Simulation summary

| Crystal | Symmetry | Functional | Result | measured |
|---|---|---|---|---|
| Al2MgP4Sn | I-4 | r²SCANh | magnetic moment 0.00 μB/atom | - |
| TlAgSe | P4/nmm | r²SCAN+rVV10 | average volume per atom 25.0 Å3/atom | TlAgSe (Pnma): volume 25.11 Å³/atom (diffraction) |
| BrClGe2H6 | Pmc21 | r²SCAN+D4 | E_f -0.19 eV/atom | - |
| Ca4CoO5 | R-3m | r²SCAN+U+rVV10 | density ρ 3.91 g/cm³; decomposition energy ΔE_d (compound minus competing phases) 29 meV per atom | - |
| S2Si | Fdd2 | GGA-PBE | magnetic moment 0.00 μB/atom | - |
| Ba5Al16S29 | P1 | HSEsol | E_f -1.50 eV/atom | - |
| NNaSn | P63mc | HSE | theoretical band gap E_g 1.72 eV | - |
| Al2B2C2MgSc | P3m1 | r²SCAN | average volume per atom 11.0 Å3/atom | - |
| Th4Rh7Ge6 | Im-3m | r²SCAN | density ρ 10.95 g/cm³; decomposition energy ΔE_d (compound minus competing phases) 24 meV per atom; E_coh 5.95 eV/atom; density of states at the Fermi level 0.36 per eV per atom | - |
| AsFeSe | P21/c | GGA-PBEsol | E_f -0.42 eV/atom | - |
| Cl15MoTc2V2 | C2 | r²SCAN+rVV10 | maximum local magnetic moment 2.00 μ_B; net magnetization 0.00 T | - |
| BiNYb3 | Pm-3m | r²SCAN | density ρ 11.05 g/cm³; E_coh 3.85 eV/atom; density of states at the Fermi level 0.82 per eV per atom | - |